Calculated properties

[DFT (PBE)] CsCl-type TiCo, (1 1 0)-oriented surface, 8.4 Å thick film: surface energy σ = 1.8 J/m²
[WC] AlAuMn2 (Pmmm), (1 1 0)-oriented surface, 9.0 Å thick film: total magnetic moment per atom = 1.7 Bohr magnetons per atom
[SevenNet-l3i5 (machine-learned potential)] TaHf3C2N2 (R-3m), Zr_Hf center (next to 6 N), 1 of 12 replaced: substitution energy E_sub = 0.3 eV
[rev-vdW-DF2] Nb2TaCN2 (P3m1), Pb_Nb center (next to 3 C and 3 N), 1 of 8 replaced: density of states N(E) averaged over approximately E_F ± 0.4 eV = 0.376 states/eV per atom
[SevenNet-l3i5 (machine-learned potential)] NbZrC2 (R-3m), (11-20)-oriented surface, 4.9 Å thick film: surface energy σ = 2.9 J/m²
[r2SCAN meta-GGA] TiGeSi2O8 (Immm), neutral V_Si center, 36-atom simulation cell: average displacement of first-nearest-neighbor atoms away from the defect site = 0.165 Å, maximum atomic displacement in the host lattice = 0.378 Å
[MACE-MPA-0+D3(BJ) (machine-learned potential)] HgCdSSe (P3m1), (11-20)-oriented surface, 4.3 Å thick film: surface energy σ = 0.3 J/m²
[r2SCAN meta-GGA] TiO2(B) (C2/m), N substituting for O (site 3 of 4), 6.25% N (remark: doubtful): calculated widest DOS gap near the Fermi level E_F = 1.187 eV [measured: TiO2 (TiO2 (B), C2/m): band gap = 3.0 eV (n-type)]
[DFT-LDA] VGaC2 (P3m1), Hg_Ga center (4-fold site), 1 of 8 replaced: density of states N(E) averaged over approximately E_F ± 0.4 eV = 0.397 states/eV per atom
[r2SCAN meta-GGA] Bi3Fe4V4As (P-43m): V/N = 16 A^3/atom
[HSE06@PBE] Mo2S3Se (P3m1), neutral S_i center, 24-atom simulation cell (remark: doubtful: the cells may differ in a second way, such as a distortion that only some of them made, so their differences needn't come from the stated change): calculated widest DOS gap near the Fermi level E_F = 0.889 eV, calculated HOMO-LUMO energy gap ΔE_HL = 0.889 eV [measured: Mo2S3Se (alloy, P63/mmc): optical gap = 1.79 eV (1 layer, photoluminescence)]
[DFT (PBEsol)] Al2InScN4 (Imma): V/N = 10 A^3/atom
[HSE06@PBE] 2H-WTe2, 2D form, 2 ML: calculated band gap E_g = 1.4 eV [measured: WTe2 (1T' monolayer, Pmn21): band gap = 0.06 eV (monolayer, film, ARPES)]
[DFT (PBE)] ZnHgO2 (Cmmm): lattice constant a = 8.061 Å, lattice constant b = 9.301 Å, lattice parameter c = 3.398 Å, ρ = 7.768 g cm⁻³, mean nearest-neighbour (NN) spacing = 2.065 Å, minimum nearest-neighbour distance = 1.985 Å
[r2SCAN+rVV10+SOC] Al2GaRu2Pt (Cmmm), (1 0 0)-oriented surface, 6.4 Å thick film: work function = 4.9 eV
[r2SCAN+D3(BJ)] Al4P2AsSb (R3m), (11-20) surface, 6.1 Å film: VBM depth below vacuum = 5.3 eV
[SevenNet-l3i5 (machine-learned potential)] Al2CuTi3 (P2/m): V/N = 15 A^3/atom
[r2SCAN meta-GGA] Al2Ru4NbTi (R-3m), Ta_Nb center, 1 of 4 replaced: density of states N(E) averaged over approximately E_F ± 0.4 eV = 0.452 states/eV per atom
[optB86b-vdW] ScInN2 (Cm) (remark: doubtful: it includes the strain energy of another functional's geometry): ΔE_f = -1.0 eV atom⁻¹
[DFT (PBEsol)] WTaN2 (Pmm2): density of states N(E) averaged over approximately E_F ± 0.4 eV = 0.381 states/eV per atom
[DFT (PBEsol)] TlAgSe (Pnma), (0 1 0)-oriented surface, 6.9 Å thick film: VBM depth below vacuum = 4.7 eV
[PET-OMAD-S (machine-learned potential)] YSc5N6 (C2/m): ΔE_f = -2.0 eV atom⁻¹
[PBE+D3(BJ)] Al2InSb3 (Imm2), (0 1 0)-oriented surface, 13.5 Å thick film: VBM depth below vacuum = 4.7 eV
[DFT (PBE)] PtBaP (P2_13), K_Ba center, 25% K doping (remark: doubtful: the average over energy may be far from the value at the Fermi level itself, and can even change the other way): density of states N(E) averaged over approximately E_F ± 0.4 eV = 0.388 states/eV per atom
[DFT (PBE)] BiSrSbO6 (P312): CBM effective mass = 0.45 m₀
[rigid-ion Morse (force field)] α-PbO2-type GeO2 (Pbcn), (1 0 0)-oriented surface, 8.6 Å thick film: surface energy σ = 2.8 J/m²
[HSEsol] Ge2BiSbS5 (R3m), neutral Sb_Bi center, 36-atom simulation cell: calculated HOMO-LUMO energy gap ΔE_HL = 0.058 eV
[SevenNet-l3i5 (machine-learned potential)] CoReP (Pnma): ΔE_f = -0.4 eV atom⁻¹
[DFT (PBE)] HgCd2S2Se (P3m1): lattice constant a = 4.277 Å, lattice parameter c = 20.93 Å
[PBE+D3] low quartz (SiO2), (0001)-oriented surface, 5.5 Å thick film (remark: doubtful: it includes the strain energy of another functional's geometry): surface energy σ = 2.2 J/m² [measured: SiO2 (quartz, P3121): mean surface energy = 0.78 J/m² (powder)]
[MACE-MPA-0 (machine-learned potential)] β-NaFeO2-type ZnGeN2, (0 1 0)-oriented surface, 16.0 Å thick film: surface energy σ = 1.6 J/m²
[DFT (PBEsol)] NiCoFe2 (P4/mmm) (remark: doubtful: the cell's symmetry or starting geometry may have kept it from a lower structure): density of states N(E) averaged over approximately E_F ± 0.2 eV = 1.184 states/eV per atom, spin polarisation in the vicinity of the Fermi level = -75.88 %, largest local spin magnetic moment μ_spin = 2.663 μB